DFT results

HSE06 run on KAgCdSe2 in P-1, Cu substituting for Ag (site 2 of 2), 1 in 6 (remark: doubtful: it includes the strain energy of another functional's geometry) finished: substitution energy = -0.2 eV
rev-vdW-DF2 run on 6R-tantalum disulphide finished: electronic density of states near the Fermi level (within about 0.4 eV) = 0.519 states/eV per atom
B3LYP run on Rb2PuCl6 in P-3m1, Bi_Pu, 25% Bi finished: calculated widest band gap in the vicinity of the Fermi level = 1.587 eV, net spin magnetic moment per cell = 11 Bohr magnetons, highest spin magnetic moment among all atomic sites = 4.211 Bohr magnetons
PBEsol+DMFT run on Ti2MnFeRh2Al2 in P-4m2, neutral V_Rh (site 1 of 2), 32-atom cell finished: long-time d-shell moment in the paramagnet (maximum over sites) = 1.589 Bohr magnetons, largest instantaneous d-shell magnetic moment = 2.366 Bohr magnetons
MACE-MPA-0 (machine-learned potential) run on K2RuBr6 in C2/m, neutral H_i, 36-atom cell, from the pure elements finished: formation energy = 0.0 eV
EAM (force field) run on TaPd3 in Pmmn finished: cell volume per atom = 16 A^3/atom [expt.: TaPd3 (I4/mmm): volume 15.01 Å³/atom (diffraction)]
r2SCAN run on YIrO4(001) in P21/c, 7.2 Å film finished: ionization potential = 5.0 eV
r²SCAN+SOC run on Nb5Bi in Cmmm, (100) surface, 9.2 Å film (remark: doubtful: it includes the strain energy of another functional's geometry) finished: surface formation energy = 1.8 J/m2
r2SCAN run on AgAuPdSn(11-20) in P3m1, 4.6 Å film finished: surface formation energy = 0.8 J/m2
HSE06 run on RbCrSe2(11-20) in P-3m1, 7.6 Å film finished: net spin moment = 0.8 μ_B/atom
r2SCAN run on palmierite-type K2PbMo2O8 finished: hole conductivity effective mass (directional harmonic mean) = 1.012 mₑ
PBEsol+DMFT run on Sc4HfTiO10 in Cm, neutral Ti-on-Sc antisite (site 2 of 4), 48-atom cell finished: long-time d-shell moment in the paramagnet (maximum over sites) = 0.925 Bohr magnetons, largest instantaneous d-shell magnetic moment = 1.404 Bohr magnetons
PBEsol run on CaY2Cu6 in P6/mmm, neutral Cu interstitial, 27-atom cell finished: electronic density of states near the Fermi level (within about 0.4 eV) = 0.571 states/eV per atom
HSE06 run on CuO (copper monoxide) in P42/mmc, Pd_Cu, 25% Pd finished: electronic density of states near the Fermi level (within about 0.4 eV) = 0.389 states/eV per atom
r²SCAN+SOC run on V4W5 in I4/mmm, neutral V-on-W antisite (14-fold site), 27-atom cell finished: electronic density of states near the Fermi level (within about 0.4 eV) = 0.889 states/eV per atom
r2SCAN run on CoPdSi in P4/nmm finished: unit-cell edge length a = 3.546 Å, c = 5.980 Å, ρ = 8.545 g/cc, average distance from each atom to its closest neighbor = 2.296 Å, minimum distance between any two atoms = 2.248 Å